Computed values

Calculations on GaAl<sub>3</sub>O<sub>6</sub> in #8 (uniaxial strain ∥ [001]: +1.6%, transverse dimensions constant) with GGA-PBEsol yield a computed minimum direct band gap of 3.947 eV. As measured, GaAl3O6 (alloy, R-3c) has a band gap of 7.88 eV (film, XPS energy-loss onset). Calculations on PdFeCoNi in #47 with GGA-PBE yield a V/N of 12.4 Å³ per atom. Calculations on Ge<sub>3</sub>Sn in #160 with GGA-PBEsol yield a DOS within ~0.2 eV of E<sub>F</sub> of 0.058 states/eV per atom. Calculations on a 2D sheet of vanadium disulfide with GGA-PBEsol (remark: doubtful) yield a DOS within ~0.2 eV of E<sub>F</sub> of 0.666 states/eV per atom. Calculations on WC-type molybdenum phosphide (under biaxial strain of +1% in the (10-10) plane) with GGA-PBE yield a cell parameter along the c axis of 3.227 Å, a ρ<sub>calc</sub> of 7.163 g/cm^3, an average nearest-neighbor distance of 2.467 Å, a minimum first-shell coordination distance d<sub>min</sub> of Mo of 2.467 Å, a longest center-to-vertex distance in the Mo coordination polyhedron of 2.475 Å and an out-of-plane strain normal to (10-10) of -0.777 %. When unstrained MoP (WC type, P-6m2) is measured, a = 3.23, c = 3.2 Å. When unstrained MoP (hexagonal, P-6m2) is measured, the density is 7.34 g/cm³ (298 K). Calculations on lithium aluminum telluride in #38 with PBE+D3 yield an enthalpy of formation of -0.51 eV/atom. Calculations on SiPb in #225 with revPBE (remark: without LO-TO splitting) yield a highest Γ-point phonon frequency of 169 cm^-1. Calculations on 2H-tungsten diselenide (+2% [1-100] uniaxial strain) with PBE+D3(BJ) yield a V/N of 20.1 Å³ per atom. In the lab, unstrained WSe2 (P63/mmc) shows a volume of 20.15 Å³/atom (diffraction). Calculations on BeY<sub>3</sub>PS<sub>4</sub> in #215 with DFT-LDA yield a V/N of 21.2 Å³ per atom. Calculations on Hg<sub>4</sub>SSe<sub>3</sub> in #8 with r2SCAN+D3(BJ)-ATM (remark: doubtful: it includes the strain energy of another functional's geometry) yield an enthalpy of formation of -0.24 eV/atom. With r2SCAN meta-GGA, we obtain for PdNiGe in #38 an enthalpy of formation of -0.38 eV/atom. With GGA-PBE, we obtain for hcp cobalt in #194 (under biaxial strain of -3% in the (0001) plane) a lowest optical phonon frequency at Γ (imaginary shown as negative) of 148.0 cm^-1. Calculations on In<sub>2</sub>GaAlO<sub>6</sub> in #146 with SevenNet-0+D3(BJ) (machine-learned potential) yield a V/N of 11.0 Å³ per atom. Calculations on B<sub>6</sub>Sb in #166 with PBE+D3 yield a computed VBM–CBM gap of 2.19 eV. Calculations on Zr<sub>2</sub>HfO<sub>6</sub> in #164 with GGA-PBEsol yield a computed VBM–CBM gap of 3.30 eV. Calculations on Mn<sub>2</sub>PCl in #166 (under 6 GPa pressure) with GGA-PBE yield a V/N of 16.3 Å³ per atom. With r2SCAN meta-GGA, we obtain for a two-dimensional structure of Cd2AsBr (uniaxially strained in-plane by +2.4%, normal to a shortest lattice vector, remaining dimensions unchanged) (remark: doubtful) an EA of 4.46 eV. With GGA-PBEsol, we obtain for orthorhombic PVO<sub>4</sub> in #63 (FM ordering) a DOS within ~0.4 eV of E<sub>F</sub> of 0.456 states/eV per atom, a spin polarisation in the vicinity of the Fermi level of 99.97 % and a maximum site-projected spin moment of 1.869 μ_B. In experiments on PVO4 (Cmcm), the ordered moment is 0.8 μB (for V, at 2 K, by neutron diffraction, on a powder). With GGA-PBE, we obtain for Nd<sub>2</sub>Ni<sub>12</sub>As<sub>7</sub> in #174 a lattice parameter along the a axis of 9.388 Å and a cell parameter along the c axis of 3.895 Å. Calculations on NbMoN<sub>2</sub> in #187 with RPBE yield a V/N of 10.7 Å³ per atom. With r2SCAN meta-GGA, we obtain for zinc aluminate spinel a V/N of 9.4 Å³ per atom. As measured, ZnAl2O4 (Fd-3m) has a volume of 9.46 Å³/atom (diffraction). With PET-OMat-S (machine-learned potential), we obtain for samarium(III) sulfide in #62 a V/N of 23.0 Å³ per atom. Calculations on TiFeTe<sub>4</sub> in #10 (under biaxial strain of -3% in the (100) plane) with rVV10 yield a longest center-to-vertex distance in the Fe coordination polyhedron of 2.697 Å and an out-of-plane strain normal to (100) of 4.599 %. With MS2, we obtain for cubic Mn3Ga in Fm-3m (spins ferromagnetic) a computed VBM–CBM gap of 0.00 eV. When Mn3Ga (tetragonal DO22, I4/mmm) is measured, the band gap is 0 eV (a metal, no gap). Calculations on a 2D sheet of CoVS<sub>2</sub>Br<sub>2</sub> (biaxial strain ε<sub>∥</sub> = +1.5%) with DFT-LDA yield an average nearest-neighbor distance of 2.315 Å, a vertical distance between the top and bottom atoms of 5.551 Å, a minimum first-shell coordination distance d<sub>min</sub> of V of 2.346 Å and a longest center-to-vertex distance in the V coordination polyhedron of 2.481 Å. With SevenNet-l3i5 (machine-learned potential), we obtain for Ti<sub>2</sub>Ta<sub>3</sub>NbN<sub>6</sub> in #187 a V/N of 10.5 Å³ per atom. Calculations on defect chalcopyrite CdAl2S4 in I-4 (at 6 GPa) with GGA-PBEsol yield a V/N of 19.7 Å³ per atom. Experimentally, CdAl2S4 (I-4) at ambient pressure has a volume of 22.82 Å³/atom (diffraction). Calculations on MgZnGe2O6 in R3 (at 6 GPa) with r2SCAN meta-GGA yield a V/N of 9.5 Å³ per atom. Calculations on Ge2SiN4 in P21/m (-2% uniaxial strain along [100]) with SevenNet-l3i5 (machine-learned potential) yield a V/N of 11.9 Å³ per atom. With GGA-PBEsol, we obtain for Al<sub>5</sub>P<sub>3</sub>As<sub>2</sub> in #160 a V/N of 21.4 Å³ per atom. With PBE+D3(BJ), we obtain for GeSSe in #156 an enthalpy of formation of -0.23 eV/atom. Calculations on BaSnHf<sub>2</sub>O<sub>6</sub> in #25 with GGA-PBEsol (remark: doubtful) yield a hole eff. mass (directional harmonic avg.) of 2.306 mₑ.